Simulation summary

Q: What does r²SCAN+rVV10 give for OsSbTe [P21/c]?
A: The volume is 22.4 Å³/atom.

Q: What does r2SCAN give for La2IrO6 [P2_1/c, No. 14]?
A: The shear modulus is 38 GPa and the E is 99 GPa.

Q: What does r2SCAN give for the Sr4Zr3O10(001) surface [Pbca, No. 61]?
A: The ionization potential (IP) is 4.38 eV.

Q: What does r2SCAN give for the Y2Sc2O(111) surface [P4/mmm, No. 123]?
A: The surface energy γ is 1.20 J m-2.

Task: estimate the r2SCAN result for the BaCu3O4(001) surface [Cmmm, No. 65].
Answer: oxygen adsorption energy calculated with the r²SCAN functional 2.20 eV, energy of adsorption of OH (r²SCAN meta-GGA) 0.14 eV and difference in adsorption energy (O minus OH) at the r2SCAN level 2.06 eV

Task: estimate the r²SCAN+U result for Li3Fe2F7 [C2/c, No. 15].
Answer: ΔHf -2.81 eV atom⁻¹

Task: estimate the HSE06 result for HgZn2Te3 [Cc, No. 9].
Answer: calculated Eg^dir 1.44 eV and calculated band gap including spin-orbit coupling 1.13 eV

Q: What does r2SCAN give for Ba5La3Te8 [R-3m, No. 166]?
A: The volume is 39.5 Å³/atom.

Q: What does a hybrid's calculation of manganese's light (HSE06 ΔSCF on r²SCAN+U's structure, scaled to measurement) give for ordered Mg0.5Zn0.5TiO3 [R3, No. 146]?
A: The emission energy Eem of Mn²⁺ is 1.71 eV.

Task: estimate the r2SCAN result for the Zn2FeCr3O8(0001) surface [R-3m, No. 166].
Answer: ionization potential (IP) 4.32 eV

Task: estimate the r2SCAN result for CaRhBi [Pnma, No. 62] (no spin).
Answer: D_calc 8.44 g/cc, crystal binding energy relative to isolated atoms 3.91 eV atom⁻¹ and density of states at the Fermi level 0.518 per eV per atom

Task: estimate the r²SCAN+rVV10 result for Hg2CdTe2S [Cmc2_1, No. 36].
Answer: bulk modulus B 48 GPa